Calculated properties

molybdenum tetraphosphide (#15) by r2SCAN -> mean atomic volume 16.3 Å^3/atom
yttrium palladium phosphide YPd5P (#123) by PBEsol -> mean atomic volume 15.8 Å^3/atom
K2TiNiH6 (P4/mmm) by r2SCAN+rVV10 -> mean atomic volume 11.2 Å^3/atom
gold dichloride (#2) by rev-vdW-DF2 -> mean atomic volume 25.3 Å^3/atom; vs measured: volume 25.38 Å³/atom (diffraction)
Tl2I4O3 (Cm), no spin by r2SCAN+rVV10 -> mean atomic volume 28.9 Å^3/atom
CaI2 (C2/m) by r2SCAN+rVV10 -> mean atomic volume 41.1 Å^3/atom
ZnGa2AsP2H3Se (Pm) by HSE06 -> mean atomic volume 18.8 Å^3/atom
BaFO3V (#62) by r2SCAN -> mean atomic volume 14.2 Å^3/atom
LuRh3B2 (P6/mmm) by PBE -> mean atomic volume 13.1 Å^3/atom
AgITe (#76) by r2SCAN+rVV10 -> mean atomic volume 33.6 Å^3/atom
Na3VSeS3 (P21) by r2SCAN+rVV10 -> mean atomic volume 22.1 Å^3/atom
CeTh2O6 (Immm) by r2SCAN -> mean atomic volume 14.2 Å^3/atom
lithium magnesium boride LiMg2B4 (#71) by r2SCAN -> mean atomic volume 10.9 Å^3/atom
InSnF3 (P4/nmm) by r2SCAN -> mean atomic volume 19.6 Å^3/atom
Li4H3 (P-3m1) by rev-vdW-DF2 -> mean atomic volume 9.6 Å^3/atom
barium mercury silicide BaHgSi (#194) by r2SCAN -> mean atomic volume 29.4 Å^3/atom
lithium nickel hydride Li2NiH4 (#139) by r2SCAN -> mean atomic volume 7.4 Å^3/atom
cesium cadmium tin antimonide CsCd4SnSb2 (#123) by PBEsol -> mean atomic volume 30.2 Å^3/atom
calcium mercury chloride CaHgCl4 (#13) by r2SCAN+rVV10 -> mean atomic volume 26.8 Å^3/atom
Mo2CCl2 (P-3m1) by r2SCAN+D4 -> mean atomic volume 16.6 Å^3/atom
Sr4Ge4SeS7 (P21) by r2SCAN+rVV10 -> mean atomic volume 23.9 Å^3/atom
PdZrTe4 (Pc) by r2SCAN -> mean atomic volume 30.1 Å^3/atom
indium titanium nitride InTi4N3 (#194) by r2SCAN -> mean atomic volume 11.8 Å^3/atom
TiSnO4 (I-4m2) by r2SCAN+rVV10 -> mean atomic volume 12.5 Å^3/atom
Br2H6N2Sn (#5) by r2SCAN+rVV10 -> mean atomic volume 14.9 Å^3/atom
lithium barium iridium hydride LiBaIrH6 (#216) by r2SCAN -> mean atomic volume 12.7 Å^3/atom
zirconium silicide Zr5Si3 (#140) by r2SCAN -> mean atomic volume 19.0 Å^3/atom; vs measured: Zr5Si3 (P63/mcm): volume 18.71 Å³/atom (diffraction)
CdF12Ge2K2 (#160) by r2SCAN -> mean atomic volume 15.2 Å^3/atom
ruthenium diselenide (#58) by r2SCAN+rVV10 -> mean atomic volume 18.2 Å^3/atom; vs measured: RuSe2 (Pa-3): volume 17.42 Å³/atom (diffraction)
Ac3Ir intermetallic (#160) by r2SCAN -> mean atomic volume 40.7 Å^3/atom
BiC2LiO6 (#11) by r2SCAN -> mean atomic volume 11.2 Å^3/atom
In2GeF6 (P-3m1) by r2SCAN -> mean atomic volume 15.9 Å^3/atom